Crystal; Space group; System; Functional; Calculated bandgap [eV]; measured
Ba2YNbO6; Fm-3m; (110) surface, 5.9 Å film; HSE06@PBE; 3.68; bulk Ba2YNbO6 (Fm-3m): band gap 3.8 eV (powder, diffuse reflectance)
wurtzite mercury telluride; P6₃mc; -; CAM-B3LYP; 2.14; HgTe (F-43m): band gap 0 eV (a semimetal, at an unstated temperature)